KTaO₂ (space group #194) by HISS => calculated band gap 2.47 eV
LaPtNiGa (space group #160) by HISS+SOC => calculated band gap 0.00 eV
RbTlPdF₃Br (space group #6) by HSE06 => calculated band gap 2.93 eV
CdB₂SiO₆ (space group #148) by LDA => calculated band gap 4.17 eV
Cs4BaSr3Bi4 (space group I-42m), +1.6% biaxial strain in the (001) plane, other dimensions held by r²SCANh => calculated band gap 1.37 eV
CaS (space group #194), +1% uniaxial strain parallel to [112̄0] by HSE06 => calculated band gap 3.62 eV; vs lab value: unstrained CaS (Fm-3m): band gap = 4.4 eV
AlS (space group Fmm2) by r²SCAN+D3(BJ) => calculated band gap 1.72 eV
In4NPSbAs (space group I-4) by PBEsol+D3(BJ) => calculated band gap 0.00 eV
Cd₃STe₂ (space group #44), -3% (001) biaxial strain, out-of-plane dimension fixed by DD-RSH-CAM => calculated band gap 1.76 eV
CaAlGa₃O₇ (space group #1), -1% uniaxial strain parallel to [010] by HSE06 => calculated band gap 4.77 eV
Pb₂SSe (space group #122) by B3LYP+SOC (remark: doubtful: the step to a band edge, which was taken from another method's bands, may not hold here) => calculated band gap 1.35 eV; vs lab value: PbS0.5Se0.5 (alloy, Fm-3m): band gap = 0.33 eV (300 K)
Cs₂SnH₆ (space group #164) by GGA-PBEsol => calculated band gap 1.40 eV